Crystal & Symmetry & Case & measured & Method & Remark & Result \\
\hline
Zr2Ti2Si3Ge & Pm & - & - & MACE-MPA-0 (machine-learned potential) & - & formation energy -0.80 eV/atom \\
HZO & Pc, #7 & -0.75% (100) biaxial strain & - & vdW-DF & - & calculated E$_{g}$ (direct) 3.837 eV \\
PtInGa & F-43m, #216 & - & - & LDA & - & lowest zone-center optical phonon frequency (negative if imaginary) 143.9 1/cm \\
Zn$_{2}$As$_{3}$I & C2/c, #15 & [010] axis strained uniaxially by +0.75% & - & PBE+D3 & - & calculated band-gap energy 0.93 eV \\
Ge5SiN8 & R-3m & +2% biaxial strain in the (10-10) plane, other dimensions held & - & PBEsol & - & strain energy per atom 13.98 meV per atom; average in-plane stress (σ$_{xx}$ + σ$_{yy}$)/2 (tensile > 0) 11.35 GPa \\
scandium aluminate & R32, #155 & -1.5% (11-20) biaxial strain & - & PBEsol & - & strain perpendicular to the (11-20) plane 1.160 % \\
Ca3ScCoO6 & R-3c & - & - & r²SCAN & - & total magnetic moment per atom 0.00 μB/atom \\
t-zirconia & - & [100] axis strained uniaxially by +1% & unstrained ZrO2 (P42/nmc): volume = 11.13 Å³/atom (diffraction) & revPBE & - & mean atomic volume 11.8 A^3/atom \\
copper indium diselenide & P-4m2, #115 & pressure: 2 GPa & CuInSe2 (chalcopyrite, I-42d) at ambient pressure: band gap = 1.02 eV & PBEsol & - & calculated band-gap energy 0.00 eV \\
TaMoCN & R3m, #160 & - & - & PBE & - & mean atomic volume 10.9 A^3/atom \\
Co$_{2}$ZrSnH$_{6}$ & Amm2, #38 & treated as non-magnetic & - & PBE & - & density of states within about 0.2 eV of the Fermi energy 0.491 states/eV per atom; energy difference ΔE relative to the calculation started from ferromagnetic (FM) order 1.67 meV per Co atom \\
Cd2SSe & R3m & R3m order with 50% unlike pairs & - & PBE & - & mean atomic volume 27.9 A^3/atom \\
MgZnO2 & R-3m & - & MgZnO2 (alloy, P63mc): band gap = 4.5 eV (film) & PBEsol+U+D4 & - & calculated band-gap energy 2.90 eV \\
Ba$_{2}$CaHf$_{3}$O$_{9}$ & Cmmm, #65 & - & - & PBEsol & doubtful & hole effective mass (harmonic mean over directions) 1.264 m₀ \\
Ni$_{3}$Cu$_{3}$Sn$_{2}$ & R-3m, #166 & pressure: 8 GPa & - & PBE & - & calculated band-gap energy 0.00 eV \\
Sn$_{2}$Si$_{3}$CGe$_{4}$ & R3m, #160 & +3% (0001) biaxial strain & - & GFN1-xTB (tight binding) & - & strain energy per atom 17.04 meV per atom; average in-plane stress (σ$_{xx}$ + σ$_{yy}$)/2 (tensile > 0) 3.978 GPa \\